Calculated properties

compound & symmetry & case & observed & theory & remark & highest zone-center phonon frequency [cm⁻¹] \\
\hline
Pb₃Ru₂O₇ (lead ruthenium oxide) & I4/mmm & - & - & SevenNet-0 (machine-learned potential) & without LO-TO splitting & 470 \\
zincochromite (ZnCr₂O₄) & - & (001)-plane biaxial strain: +2.4% & unstrained ZnCr2O4 (cubic normal spinel, Fd-3m): highest zone-centre phonon = 684 cm⁻¹ (powder, 300 K, Raman) & PBEsol & not the ground state; without LO-TO splitting & 639 \\
SnGeO₂ & P4/nmm & (001)-plane biaxial strain: -1.5% & - & rVV10 & without LO-TO splitting & 521 \\
Ba₂ZrTiO₆ (barium zirconium titanium oxide) & P4mm & under uniaxial strain of +2% in the [100] direction & - & LDA & without LO-TO splitting & 753 \\
BaSrYTaO₆ & F4̄3m & - & - & SevenNet-l3i5 (machine-learned potential) & without LO-TO splitting & 816 \\
ZrWO₅ (zirconium tungsten oxide) & Amm2 & - & - & SevenNet-0 (machine-learned potential) & without LO-TO splitting & 867 \\
Ca₂TiZrO₆ (calcium titanium zirconium oxide) & P4/mmm & - & - & SevenNet-l3i5 (machine-learned potential) & without LO-TO splitting & 833 \\
Ge₂ZrTiO₆ & Fm3̄m & - & - & PBE & without LO-TO splitting & 857 \\
Mg4SiGe & R-3m & - & - & LDA & doubtful; without LO-TO splitting & 290 \\
Al₂NP & P4̄m2 & (110)-plane biaxial strain: +2.4% & - & r2SCAN & without LO-TO splitting & 513 \\
K₂CdSiSe₄ & I4̄ & - & - & PET-OMAD-S (machine-learned potential) & without LO-TO splitting & 406 \\
GaAlAs₂ (gallium aluminum arsenide) & P3m1 & biaxially strained by +2% in the (0001) plane, cell otherwise fixed & - & PBEsol & without LO-TO splitting & 341 \\
intermetallic AgAl & P6̄m2 & - & - & SevenNet-0 (machine-learned potential) & without LO-TO splitting & 247 \\
La₃Ti₂ScO₉ (lanthanum titanium scandium oxide) & P4/mmm & - & - & MACE-MPA-0 (machine-learned potential) & without LO-TO splitting & 675 \\
CsAgO (cesium silver oxide) & I4/mmm & - & - & PBE & without LO-TO splitting & 464 \\
zinc blende InAs & - & under uniaxial strain of +2% in the [111] direction & unstrained InAs (zinc blende, F-43m): highest zone-centre phonon = 217.3 cm⁻¹ (300 K, Raman) & r2SCAN & without LO-TO splitting & 207 \\
SnO₂ (tin oxide) & P3₂21 & fixed TiO₂ cell & unstrained SnO2 (rutile, P42/mnm): highest zone-centre phonon = 782 cm⁻¹ (single crystal, B2g) & r2SCAN & without LO-TO splitting & 830 \\
Ca₃CdCu₂O₆ (calcium cadmium copper oxide) & P2/m & - & - & SevenNet-0 (machine-learned potential) & without LO-TO splitting & 757 \\
intermetallic PtCuAl₃ & P3m1 & (0001)-plane biaxial strain: +2% & - & EAM (force field) & without LO-TO splitting & 312 \\
rock-salt LiCl & Fm-3m & - & LiCl (Fm-3m): highest zone-centre phonon = 201 cm⁻¹ (film, far-infrared transmission) & r2SCAN & without LO-TO splitting & 193 \\
Ge₅Si₃ & P3m1 & biaxially strained by +1.5% in the (0001) plane, cell otherwise fixed & - & GFN1-xTB (tight binding) & without LO-TO splitting & 310 \\
SrFBr & P4/nmm & on the lattice of SrFCl & - & PBEsol & without LO-TO splitting & 319 \\
InAuTe (indium gold telluride) & P6₃/mmc & - & - & PET-OMat-S (machine-learned potential) & without LO-TO splitting & 119 \\
InGaSe₂ (indium gallium selenide) & R3m & - & - & PET-MAD-S 1.6+D3(BJ) (machine-learned potential) & without LO-TO splitting & 268 \\
chloromagnesite (MgCl₂) & - & biaxially strained by +3% in the (0001) plane, cell otherwise fixed & - & PBE+D3(BJ) & without LO-TO splitting & 322 \\
4H-SiC & P63mc & +0.75% biaxial strain in the (0001) plane & unstrained SiC (3C (zinc blende), F-43m): highest zone-centre phonon = 797.5 cm⁻¹ (292 K, FTIR reflectance) & non-SCC DFTB (tight binding) & without LO-TO splitting & 787 \\
intermetallic Au₃Pd₂Cu₂Al₂ & P3m1 & - & - & SevenNet-0 (machine-learned potential) & without LO-TO splitting & 250 \\
Ga3AlN4 & P-43m & +1% uniaxial strain along [111] & - & PBE & without LO-TO splitting & 673 \\
In₄GaAlP₆ (indium gallium aluminum phosphide) & Cm & - & - & PET-MAD-S 1.6 (machine-learned potential) & without LO-TO splitting & 405 \\
In2GaAlO6 & Cm & - & - & MACE-MPA-0 (machine-learned potential) & without LO-TO splitting & 687 \\
TiSiN2O & Cc & -1.2% biaxial strain in the (001) plane & - & MACE-MPA-0+D3(BJ) (machine-learned potential) & doubtful: it relaxed to a cell whose proportions differ from the given one's by over 8%; without LO-TO splitting & 959 \\
BAlP₂ & P3m1 & - & - & PBEsol & without LO-TO splitting & 695 \\